{"compound": "tetragonal HfGeSi₄N₈", "space_group": "I4̄", "method": "r²SCAN", "remark": "doubtful", "hole effective mass (harmonic mean over directions) [mₑ]": 2.249}
{"compound": "orthorhombic ZrCaO₃", "space_group": "Imma", "method": "GGA-PBE", "hole effective mass (harmonic mean over directions) [mₑ]": 1.006}
{"compound": "monoclinic Bi₂S₃", "space_group": "C2/m", "method": "rev-vdW-DF2", "hole effective mass (harmonic mean over directions) [mₑ]": 0.959}
{"compound": "rhombohedral Cd₄MgSe₃Te₂", "space_group": "R3m", "method": "PBE+D4", "hole effective mass (harmonic mean over directions) [mₑ]": 0.211}
{"compound": "monoclinic Si₂GeS₆", "space_group": "C2", "method": "GGA-PBEsol", "remark": "doubtful", "hole effective mass (harmonic mean over directions) [mₑ]": 2.674}
{"compound": "trigonal Cd₂ZnMg₃S₃Se₃", "space_group": "P31m", "method": "rSCAN", "hole effective mass (harmonic mean over directions) [mₑ]": 0.408}
{"compound": "monoclinic Ge₃SeS₅", "space_group": "C2", "method": "optB88-vdW", "remark": "doubtful", "hole effective mass (harmonic mean over directions) [mₑ]": 2.301}
{"compound": "trigonal H₂NiO₂", "space_group": "P3̄m1", "method": "LDA", "hole effective mass (harmonic mean over directions) [mₑ]": 1.276, "highest spin magnetic moment among all atomic sites [Bohr magnetons]": 1.573, "experiment": "ordered moment = 2 μB (beta, brucite type, powder, for Ni, neutron diffraction)"}